DFT results

SevenNet-0 (machine-learned potential) run on Ta3Zr3SiAs2 (P-62m) finished: formation energy per atom = -0.7 eV atom⁻¹
BLYP run on SrCa2Cd (P4mm) finished: ρλ figure of merit for c-axis transport = 18.56 10⁻¹⁶ Ω m²
DFT-PBEsol run on VS2 (Pa-3) finished: magnetization M = 0.5 μB/atom
DFT-PBEsol run on ZnAlAsS (R3m), -3.6% biaxial strain in the (0001) plane finished: energy difference ΔE with respect to the unstrained lattice = 28.92 meV/atom, mean biaxial stress (tension positive) = -6.159 GPa
BLYP run on rhombohedral perovskite NbKO3 finished: average volume per atom = 14 Å^3/atom; vs lab value: NbKO3 (P4mm): volume = 12.98 Å³/atom (diffraction)
PET-OMat-S (machine-learned potential) run on Cu7Ni (Fm-3m) finished: isotropic aggregate VP = 5.017 km/s, shear sound speed (polycrystalline) = 2.487 km/s, Debye temperature from elastic constants = 366.9 K
PET-OMat-S (machine-learned potential) run on Mg4BeSSe4 (R3m) (remark: without LO-TO splitting) finished: highest-frequency Γ mode without LO–TO splitting = 515 cm⁻¹
hybrid DFT (HSE06) run on GaWTaTi (F-43m) finished: formation energy per atom = -0.2 eV atom⁻¹
r2SCAN+rVV10 run on TaSc6SbO2 (Fm-3m) finished: average volume per atom = 17 Å^3/atom
DFT-PBEsol run on ordered In0.5Al0.5S (C2) finished: average volume per atom = 25 Å^3/atom
vdW-DF run on Al7Ag (P4/mmm) finished: computed VBM–CBM gap = 0.0 eV
hybrid DFT (HSE06) run on chalcopyrite InAgS2 (I-42d) finished: average volume per atom = 25 Å^3/atom; vs lab value: volume = 24.16 Å³/atom (diffraction)